Simulation summary

crystal; space group; case; theory; remark; result; expt.
Cd2Zn2SeTe3; Pmm2; -; PET-OMAD-S+D3(BJ) (machine-learned potential); -; bulk modulus 52 GPa; -
ordered Hf₀.₅Ti₀.₅Si₂ (010) surface; Amm2; 3.6-Å-thick slab; vdW-DF-C09; doubtful: it includes the strain energy of another functional's geometry; surface energy 2.45 J/m2; -
In2AlP2Sb; Imm2; (100) surface, 10.5 Å film; HSE06@PBE; -; calculated smallest direct gap 1.607 eV; -
yttrium aluminum oxide YAl₃O₆; R3; -; AM05; -; formation energy -3.11 eV/atom; -
cadmium mercury beryllium telluride CdHgBeTe₃; P3m1; (112̄0) surface, 6.7-Å-thick slab; PBE; -; ionization energy 5.25 eV; -
magnesium zinc cadmium oxide Mg₂ZnCd₅O₈; Pm; -; WC; -; volume 14.6 Å³/atom; -
indium gallium aluminum arsenide InGa₃AlAs₅; Imm2; -; PBEsol; -; formation energy -0.30 eV/atom; -
SnGeSb₂Te₅; Cm; -; PET-MAD-S 1.6 (machine-learned potential); -; volume 32.8 Å³/atom; -
Mg₄SnGeSi₂N₈; P1; -; PET-MAD-S 1.6 (machine-learned potential); -; bulk modulus 156 GPa; -
thortveitite-type Mg₂As₂O₇ (110) surface; C2/m; 15.3-Å-thick slab; revTPSS; doubtful: it includes the strain energy of another functional's geometry; surface energy 0.50 J/m2; -
Sn (0001) surface; P6₃/mmc; 15.3 Å layer with hydrogen surface passivation; PBE; -; "distance between the film's outermost nuclei other than H 12.35 Å; shortest distance between two atoms other than H 2.859 Å"; -
In₆As₃Sb₂P; P31m; -; r2SCAN+D3(BJ); -; bulk modulus 53 GPa; -
intermetallic NiAu (101̄0) surface; R3̄m; 6.5-Å-thick slab; PBE; -; net magnetic moment 0.30 μB/atom; -
alpha-NaS (101̄0) surface; P6̄2m; 4.4-Å-thick slab; PBEsol; -; calculated smallest direct gap 1.528 eV; -
Si₃GeSn₂ (100) surface; Imm2; 6.1 Å layer with hydrogen surface passivation; PBEsol; -; surface energy relative to the bulk and H2 molecules 0.190 J/m²; -
SiP; -; atomically thin sheet; PBEsol; -; ionization energy 5.67 eV; -
MgGeP₂ (010) surface; Pna2₁; 8.2-Å-thick slab; HSE06; -; electron affinity 3.82 eV; -
rhombohedral MoB₂; -; neutral H interstitial (Hᵢ), supercell of 24 atoms, under molybdenum-rich conditions; SevenNet-l3i5 (machine-learned potential); -; formation energy 1.39 eV; -
Ge2AsP; Cm; -; PBE+D3(BJ); -; mean electron effective mass 0.12 m_e; -
strontium palladium oxide Sr₂PdO₃; Immm; -; PBEsol; -; volume 14.8 Å³/atom; volume = 15.10 Å³/atom (diffraction)
ordered Sc₀.₅In₀.₅N; R3̄m; neutral antisite In on the Sc sublattice (In_Sc), +1.6% equibiaxial strain in (0001) ∥ cubic {111}, supercell size: 28 atoms; HSE06; -; "calculated widest gap near the Fermi level 2.914 eV; calculated gap between filled and empty levels 2.914 eV"; -
W₂MoGe₂Si₄ (010) surface; C2/m; 9.1-Å-thick slab; PBEsol; -; work function 4.44 eV; -
epsilon-Cu₃Sn (100) surface; Pmmn; 8.5-Å-thick slab; PBEsol; -; surface energy 1.08 J/m2; -
In₃P₂Sb (112̄0) surface; P3m1; 8.6-Å-thick slab; LDA; -; ionization energy 5.02 eV; -
ordered Na₀.₅Li₀.₅Ag₃; C2/m; neutral antisite Ag on the Na sublattice (Ag_Na), 32-atom simulation cell, with respect to the elemental phases; PET-OMAD-S (machine-learned potential); -; formation energy -0.20 eV; -
2H-WSSe; -; atomically thin sheet, 1L; LDA (VWN); doubtful; mean electron effective mass 0.68 m_e; -
GaBN₂ (112̄0) surface; P3m1; 8.6-Å-thick slab; r2SCAN; -; surface energy 0.58 J/m2; -
strontium hafnium titanium oxide Sr₂HfTiO₆; I4/m; -; LDA; doubtful; hole mass (harmonic mean over directions) 1.791 m_e; -
CdCl2; R-3m; -; PBE+D3(BJ); -; formation energy -1.21 eV/atom; formation enthalpy = -391.5 kJ/mol (C19, 298.15 K)
cadmium mercury sulfide Cd₂HgS₃; I4̄m2; (001) biaxial strain, ε∥ = +1%; PBEsol; -; "lattice constant a 4.186 Å; lattice constant c 17.22 Å"; -
Li4AuCuSb2; R3m; (11-20) surface, 11.3 Å film; LDA; -; ionization energy 3.67 eV; -
molybdenum nitride MoN; P6₃/mmc; neutral Mo vacancy (V_Mo) (site 1 of 2), biaxially strained by -1% in the (0001) plane, supercell of 32 atoms, molybdenum-rich; PET-MAD-S 1.6 (machine-learned potential); -; formation energy 0.40 eV; -